Calculated properties

G0W0@r2SCAN predicts that gallium monoxide in R-3m has a calculated band gap by G0W0 of 2.28 eV.
G0W0@r2SCAN gives orthorhombic Ba2SiO4 in Pnma a calculated band gap by G0W0 of 7.48 eV.
G0W0@r2SCAN gives RbGaTe2 in I4/mcm a calculated band gap by G0W0 of 2.06 eV.
G0W0@r2SCAN gives Cs2RbAl2AsSe3 in P212121 a calculated band gap by G0W0 of 3.17 eV.
G0W0@r2SCAN predicts that In3Al2F9 in P63/m has a calculated band gap by G0W0 of 7.04 eV.
G0W0@r2SCAN gives Sr2SF2 in I4/mmm a calculated band gap by G0W0 of 5.94 eV.
G0W0@r2SCAN gives Mg2ScAlO5 in R3m a calculated band gap by G0W0 of 6.58 eV.
G0W0@r2SCAN gives KGaTe2 in C2/c (against: water) a calculated band gap by G0W0 of 2.68 eV.
G0W0@r2SCAN gives InSbO3 in R-3 a calculated band gap by G0W0 of 4.64 eV.
G0W0@r2SCAN predicts that Na6Ca(SO4)4 in C2 has a calculated band gap by G0W0 of 9.37 eV.
G0W0@r2SCAN predicts that NaLaSi2Te2O12 in P312 has a calculated band gap by G0W0 of 6.50 eV.
G0W0@r2SCAN gives La4Nd2O9 in C2/m (remark: 4f levels left out) a calculated band gap by G0W0 of 5.60 eV.
G0W0@r2SCAN gives Y3AlO6 in R-3 a calculated band gap by G0W0 of 6.99 eV.
G0W0@r2SCAN gives Cs2NaAlAs2 in Ibam a calculated band gap by G0W0 of 2.52 eV.
G0W0@r2SCAN gives Cs4AuI3 in P4/mmm (against: Si) a calculated band gap by G0W0 of 4.79 eV.
G0W0@r2SCAN predicts that Na2Th8(CN2)5N8 in R-3m has a calculated band gap by G0W0 of 3.06 eV.
G0W0@r2SCAN gives La3ZnGaS7 in P63 (against: water) a calculated band gap by G0W0 of 3.59 eV.
G0W0@r2SCAN gives BaSi4O9 in P-6c2 a calculated band gap by G0W0 of 7.65 eV.
G0W0@r2SCAN gives Li2SrO2 in P-3m1 a calculated band gap by G0W0 of 6.94 eV.
G0W0@r2SCAN predicts that NbO2(NO3) in P-1 has a calculated band gap by G0W0 of 4.35 eV.
G0W0@r2SCAN predicts that Li2PbZnS4 in I-4 has a calculated band gap by G0W0 of 2.55 eV.
G0W0@r2SCAN predicts that alpha-strontium aluminate has a calculated band gap by G0W0 of 7.40 eV. Experiment gives it an optical gap of 6.5 eV (onset of fundamental absorption in VUV spectra).
G0W0@r2SCAN predicts that Sc2Si9C9O4 in P3m1 has a calculated band gap by G0W0 of 1.99 eV.
G0W0@r2SCAN predicts that Ga6SnO10F2 in C2/m has a calculated band gap by G0W0 of 4.62 eV.